DFT results

tetragonal PrVO4 [I41/amd] was studied in HSE06, where its formation energy equals -3.10 eV per atom.
Within r2SCAN+rVV10, WOI2 [C2/m] is found to have a formation energy of -0.78 eV per atom.
Within r2SCAN+U, orthorhombic LaFeO3 [Pnma] is found to have a formation energy of -2.85 eV per atom. Experimentally, it has a formation enthalpy of -1374 kJ/mol (298 K).
Within r²SCAN, BaLaO2 [P-6m2] is found to have a formation energy of -2.85 eV per atom.
Within r2SCAN+rVV10, AgTaSb2S6 [Pbcn] is found to have a formation energy of -0.56 eV per atom.
Within r²SCAN, Y2Mn2Cm2O5Te2F2 [C2] is found to have a formation energy of -2.93 eV per atom.
SrCuO [P-6m2] was studied in r²SCAN, where its formation energy equals -1.62 eV per atom.
zircon-type YAsO4 [I41/amd] was studied in r²SCAN, where its formation energy equals -2.62 eV per atom.
Within r2SCAN+rVV10, Ag2Zn3SiAs4 [P1] is found to have a formation energy of -0.12 eV per atom.
La3YO6 [C2/m] was studied in r²SCAN, where its formation energy equals -3.71 eV per atom.
MgSn24S53 [Cm] was studied in r2SCAN+rVV10, where its formation energy equals -0.49 eV per atom.
Ca4P2Se [R-3m] was studied in r²SCAN, where its formation energy equals -1.46 eV per atom.
Within r2SCAN+U+rVV10, TiTaF7 [Fmmm] is found to have a formation energy of -3.41 eV per atom.
Within r²SCAN, Zr4TaB2 [Cmc21] is found to have a formation energy of -0.45 eV per atom.
YThPaAs4 [I212121] was studied in r2SCAN+rVV10, where its formation energy equals -1.44 eV per atom.
MgBe8C3N2 [P-3m1] was studied in r2SCAN+rVV10, where its formation energy equals -0.63 eV per atom.
Mo2Se5 [P1] was studied in r2SCAN+rVV10, where its formation energy equals -0.62 eV per atom.
Li2PtCu [F-43m] was studied in r²SCAN, where its formation energy equals -0.38 eV per atom.
Pb2PoS [P-3m1] was studied in r²SCAN, where its formation energy equals -0.42 eV per atom.
Within r2SCAN+rVV10, SiSO4 [P21] is found to have a formation energy of -2.03 eV per atom.
BaB2C4 [Ama2] was studied in r²SCAN, where its formation energy equals -0.30 eV per atom.
Within r²SCAN, RaRhCuH6 [P1] is found to have a formation energy of -0.32 eV per atom.
Within r2SCAN+rVV10, GeAs2Se5 [P21] is found to have a formation energy of -0.18 eV per atom.
Within B3LYP, P2O5 [C2] is found to have a formation energy of -2.03 eV per atom. Measurements on P4O10 (hexagonal, R3c) find a formation enthalpy of -2984 kJ/mol (298 K).
ordered Sr0.5Ca0.5VO3 [Pmc21] was studied in r²SCAN, where its formation energy equals -3.02 eV per atom.
Within r²SCAN, Fe3CoAl4 [P1] is found to have a formation energy of -0.23 eV per atom.
PtAu2O5 [P-1] was studied in r2SCAN+rVV10, where its formation energy equals -0.27 eV per atom.
In2SnS5 [P-1] was studied in r2SCAN+rVV10, where its formation energy equals -0.66 eV per atom.
Ga3Ge2 [P-3m1] was studied in r²SCAN, where its formation energy equals 0.05 eV per atom.
YCo3Si [R-3m] was studied in r²SCAN, where its formation energy equals -0.34 eV per atom.
InSiPS2 [P21/c] was studied in r2SCAN+rVV10, where its formation energy equals -0.55 eV per atom.
Within r2SCAN+rVV10, Mg4SnO5 [I4/mmm] is found to have a formation energy of -2.63 eV per atom.